DFT results

formula, space group, case, functional, atomic volume [Å^3/atom], measured
TiV2NbO8, "Cmm2, no. 35", -, PET-OMat-S (machine-learned potential), 11.1, -
MoSb2, "Pnnm, no. 58", -, SevenNet-0 (machine-learned potential), 23.2, -
BaAl2HfO6, "Imm2, no. 44", -, DFT (LDA), 10.5, -
wurtzite ZnO, P63mc, +1.6% uniaxial strain along [1-100], DFT-PBE, 12.4, "unstrained ZnO (P63mc): volume 11.90 Å³/atom (298 K, diffraction)"